Computed values

formula; symmetry; system; expt.; method; remark; result
tetragonal KLiSnN2; P-4m2, No. 115; substitutional In impurity at the Sn site, 16.7% In substitution; -; r2SCAN; -; largest spin moment on one atom 0.143 μB
orthorhombic Sb2S3; Pnma, No. 62; substitutional Ti impurity at the Sb site (3-fold site), 1 of 16 replaced; -; PBE+D3(BJ); -; "lattice constant a 11.09 Å; lattice constant b 3.843 Å; lattice constant c 10.66 Å; mean distance from the doped site to its 3 nearest neighbours 2.507 Å; change in volume per atom -2.843 %"
YB2; -; (11-20) thin film, approximately 12 Å thick, with Hf on the outermost Y sites; -; PBE+rVV10L; -; work function 4.20 eV
alpha-WSi2; -; -; volume 13.48 Å³/atom (diffraction); optB88-vdW; -; volume 13.8 Å³ per atom
Cr4O4BrCl3; -; sheet; -; r2SCAN; doubtful; ionization potential 6.26 eV
cubic MoCoSi; F-43m, No. 216; -; -; PBE; -; formation energy -0.19 eV per atom
orthorhombic VW; Cmmm, No. 65; (010) facet, film 4.4 angstroms in thickness; -; PBE; -; work function 4.64 eV
rhombohedral ordered Si0.5Ge0.5; R-3m, No. 166; (0001) facet, film thickness: 12.9 Å, termination: H; -; PBE; -; "distance between the film's outermost nuclei other than H 10.37 Å; shortest distance between two atoms other than H 2.360 Å"
MgCu2-type ZrV2; -; substitutional Hf impurity at the Zr site, 25% Hf substitution; -; PBE; -; density of states within about 0.4 eV of the Fermi level 1.710 states/eV per atom
MoSeTe; Pm; -; -; PBE+D3(BJ); -; density of states within about 0.4 eV of the Fermi level 0.349 states/eV per atom
rock-salt TiN; -; substitutional Zr impurity at the Ti site, 12.5% Zr substitution; -; PBE; -; density of states within about 0.4 eV of the Fermi level 0.402 states/eV per atom
tetragonal LaYScAlO6; I-4, No. 82; -; -; MACE-MPA-0+D3(BJ) (machine-learned potential); -; energy of mixing from LaYAl2O6 and LaYSc2O6 in the I-42m structure -0.571 meV/atom
monoclinic FeSiO3; C2/c, No. 15; (001) facet, film 7.5 angstroms in thickness; -; LDA; doubtful: it includes the strain energy of another functional's geometry; surface energy 1.80 J/m²
monoclinic BaPCl; Cc, No. 9; -; -; HSE06@PBE; -; calculated smallest direct gap 1.641 eV
tetragonal PVO4; I-4, No. 82; (100) facet, film 10.5 angstroms in thickness; -; PBE; -; electron affinity 6.14 eV
PtCoO2 delafossite; -; neutral Co vacancy defect, pure-element reservoirs, 28-atom supercell; -; PBEsol; -; formation energy 2.47 eV
monoclinic LiGaCl4; C2/m, No. 12; free-standing 2D crystal, layer count 1; -; PBE+D3(BJ); -; cleavage energy 0.20 J/m²
ordered In0.75Ga0.25Se; -; free-standing 2D crystal; -; HSE06; doubtful; electron affinity 3.96 eV
wurtzite AlP; P6_3mc, No. 186; -; AlP (zincblende, F-43m): formation enthalpy -164.4 kJ/mol (298.15 K); PBE; -; formation energy -0.63 eV per atom
trigonal In2Ga2SSe3; P3m1, No. 156; substitutional Br impurity at the S site, 1 of 4 replaced; -; PBE+D3(BJ); -; substitution energy 0.70 eV
monoclinic SnPtS4; C2/m, No. 12; free-standing 2D crystal, layer count 1; -; vdW-DF; -; cleavage energy 0.28 J/m²
CdHgTe2; Pmc21; (110) surface, 11.9 Å film; -; HSE06; -; electron affinity 4.12 eV
orthorhombic Cs2ZrPAs; Immm, No. 71; (100) facet, film 5.2 angstroms in thickness; -; PBE; -; "mean distance to the nearest neighbour 2.891 Å; distance between the film's outermost nuclei 4.357 Å; shortest distance between two atoms 2.353 Å"
PtNiGe2; P21/m; (010) surface, 3.6 Å film; -; r2SCAN; -; work function 5.07 eV